With r²SCAN+D3(BJ), we obtain for Ta4Te7S (Pm) (+1.5% biaxial strain in the (001) plane) a volume per atom of 26.5 Å³ per atom.
With r²SCAN, we obtain for rhombohedral Mo6Ru7 (R-3m) a volume per atom of 14.9 Å³ per atom.
Calculations on orthorhombic Ta7In (Cmmm) (under 9 GPa) with PET-OMat-S (machine-learned potential) yield a volume per atom of 17.8 Å³ per atom.
Calculations on cubic CaPd3B (Pm-3m) with HISS yield a volume per atom of 15.6 Å³ per atom.
With PBEsol, we obtain for Sr4Ca4Mg3Ag (P1) (at 1 GPa) (remark: doubtful: the cells may differ in a second way, such as a distortion that only some of them made, so their differences needn't come from the stated change) a volume per atom of 34.8 Å³ per atom.
Calculations on cubic Mo7Co (Im-3m) with r²SCAN yield a volume per atom of 15.2 Å³ per atom.
Calculations on trigonal Ta2W3Ru4 (P-3m1) with HSE06 yield a volume per atom of 15.5 Å³ per atom.
With optPBE-vdW, we obtain for hexagonal AgZrPd2 (P63/mmc) a volume per atom of 18.4 Å³ per atom.
Calculations on V2Os (P-3m1) with r²SCAN yield a volume per atom of 13.4 Å³ per atom.
With r²SCAN, we obtain for tetragonal Ti4CuAl (P4/mmm) (-0.75% (110) biaxial strain) a volume per atom of 15.8 Å³ per atom.
As measured, TaCo2 (Fd-3m) has a volume of 12.59 Å³/atom (diffraction). With EAM (force field), we obtain for monoclinic TaCo2 (C2/m) a volume per atom of 12.8 Å³ per atom.
Calculations on PbGe3 (P-4m2) (+0.5% biaxial strain in the (110) plane) with PBEsol yield a volume per atom of 27.1 Å³ per atom.
With r²SCAN, we obtain for tetragonal Ti2Rh (I4/mmm) (under 2.5 GPa) a volume per atom of 15.0 Å³ per atom.
Experiment gives C24H16S2 (P21/c) at ambient pressure a volume of 10.14 Å³/atom (293 K, diffraction). Calculations on monoclinic C24H16S2 (P21/c) (under 0.5 GPa) with r²SCAN+D3(BJ) yield a volume per atom of 9.2 Å³ per atom.
With r²SCAN, we obtain for orthorhombic BaSrNi2Zn2Ge4 (C222) a volume per atom of 19.4 Å³ per atom.
Calculations on ZrScGa4 (P6/mmm) with LDA yield a volume per atom of 16.5 Å³ per atom.
Calculations on Sc4As2SbSe (P2/m) (+1.2% biaxial strain in the (001) plane) with r²SCAN yield a volume per atom of 22.1 Å³ per atom.
With MACE-MPA-0 (machine-learned potential), we obtain for Rb2IrBr5 (P4/mmm) a volume per atom of 37.0 Å³ per atom.
With r²SCAN, we obtain for Pb2Cd2SSe3 (Cm) a volume per atom of 25.4 Å³ per atom.
In experiments on unstrained Nb2CS2 (R-3m), the volume is 15.76 Å³/atom (diffraction). With r²SCAN+D3(BJ), we obtain for 3R-Nb2CS2 (-1.6% strain applied along the [11-20] axis) a volume per atom of 15.6 Å³ per atom.
With optB88-vdW, we obtain for monoclinic In2Ga4Te3S3 (Cm) a volume per atom of 28.5 Å³ per atom.
Calculations on trigonal TiMoAlC (P-3m1) with PBEsol yield a volume per atom of 13.3 Å³ per atom.
With r²SCAN+rVV10, we obtain for rhombohedral NbSn2S3Se3 (R3) (under 2 GPa) a volume per atom of 23.1 Å³ per atom.
With PET-OMAD-S (machine-learned potential), we obtain for rhombohedral W2MoSi5C8 (R3m) a volume per atom of 11.2 Å³ per atom.